{"compound": "LaFe3Pt2", "space_group": "P6/mmm", "system": "(20-21) surface", "method": "r2SCAN meta-GGA", "E_vac − E_F [eV]": 3.53}
{"compound": "Mn2Fe(CN)6 (manganous ferrocyanide)", "space_group": "P-31m, No. 162", "method": "HSE06 hybrid DFT", "computed VBM–CBM gap [eV]": 4.89}
{"compound": "Ca2Ir2Mg", "space_group": "P4/mbm, No. 127", "method": "r2SCAN meta-GGA", "bulk modulus B [GPa]": 74}
{"compound": "Mg8InTe6Se3", "space_group": "P1", "method": "HSEsol", "atomic volume [Å^3/atom]": 30.9}
{"compound": "Ca2BeAl2Si3", "space_group": "P3m1", "method": "r2SCAN meta-GGA", "mass per unit volume [g/cm3]": 2.32, "formation energy with respect to competing phases [meV/atom]": 39, "cohesive energy E_c [eV/atom]": 3.99, "total density of states (TDOS) at E_F [per eV per atom]": 0.12}
{"compound": "MnCoPtGe", "space_group": "F-43m", "system": "(110) surface, slab: large", "method": "r2SCAN meta-GGA", "E_ads(O) from r2SCAN [eV]": -0.11}
{"compound": "Hf3N5Sc2", "space_group": "I4/mmm, No. 139", "method": "r2SCAN meta-GGA", "atomic volume [Å^3/atom]": 11.5}
{"compound": "AsNd3Te3", "space_group": "R3c, No. 161", "method": "r2SCAN+rVV10", "bulk modulus B [GPa]": 60}
{"compound": "BeTe4Y2", "space_group": "Pnma, No. 62", "method": "r2SCAN+rVV10", "net magnetization [μB per atom]": 0.00}
{"compound": "Al5C3N", "space_group": "P63/mmc", "method": "HSE06 hybrid DFT", "computed E_g (direct) [eV]": 3.07}
{"compound": "HgCd4ZnTe2Se4", "space_group": "C2", "method": "r2SCAN+rVV10", "atomic volume [Å^3/atom]": 29.3}
{"compound": "In2Rh(011) surface", "space_group": "Fddd, No. 70", "system": "slab: large", "method": "r2SCAN meta-GGA", "E_ads(H) from r2SCAN [eV]": -0.42, "E_ads(S) from r2SCAN [eV]": -1.01, "r²SCAN adsorption energy difference ΔE_H* − ΔE_S* [eV]": 0.59}
{"compound": "BiO3Y", "space_group": "Ibca, No. 73", "system": "no spin", "method": "r2SCAN meta-GGA", "computed E_g (direct) [eV]": 2.11, "measured": "BiO3Y (defective fluorite-type cubic, Fm-3m): smallest direct gap 3.6 eV (film, spectroscopic ellipsometry and optical transmission)"}
{"compound": "Tl2MgB4O10", "space_group": "P21/c", "method": "r2SCAN meta-GGA", "bulk modulus B [GPa]": 175}
{"compound": "MgCdZn3Se5", "space_group": "R3m", "method": "r2SCAN+rVV10", "formation energy [eV/atom]": -0.91}
{"compound": "NaCl-type yttrium monohydride", "space_group": "Fm-3m, No. 225", "method": "r2SCAN meta-GGA", "formation energy [eV/atom]": -0.37}
{"compound": "AgZnAuSiTe4", "space_group": "I-4", "method": "r2SCAN meta-GGA", "net magnetization [μB per atom]": 0.00}
{"compound": "Al8F48InNa6Rb17", "space_group": "R3m, No. 160", "method": "HSE06 hybrid DFT", "computed VBM–CBM gap [eV]": 6.40}
{"compound": "In15P16V", "space_group": "I-43m, No. 217", "method": "r2SCAN+rVV10", "mass per unit volume [g/cm3]": 4.68, "formation energy with respect to competing phases [meV/atom]": 46, "cohesive energy E_c [eV/atom]": 3.51}
{"compound": "AlNbPt", "space_group": "F-43m, No. 216", "system": "neutral aluminum vacancy defect (VAl), Al-rich", "method": "r2SCAN meta-GGA", "E_form [eV]": 4.35}
{"compound": "Ti2Au2C", "space_group": "P-3m1", "method": "r2SCAN meta-GGA", "modulus of elasticity in shear [GPa]": 54, "Young's modulus [GPa]": 146}
{"compound": "CuErO4Zn2", "space_group": "P-3m1, No. 164", "method": "r2SCAN meta-GGA", "atomic volume [Å^3/atom]": 13.2}
{"compound": "MoPb15S16(112) surface", "space_group": "I4/mmm, No. 139", "method": "r2SCAN+rVV10", "surface energy [J m-2]": 0.48}
{"compound": "AlBiO6Sr2", "space_group": "P2_1/c, No. 14", "system": "sodium dopant on a strontium site (NaSr)", "method": "r2SCAN, against HSE06's band edges", "defect donor level below the conduction band edge [eV]": 1.72, "acceptor ionization energy ΔE_A from the valence band edge [eV]": 0.66, "distance of the deepest charge transition level from the closer band edge [eV]": 0.66}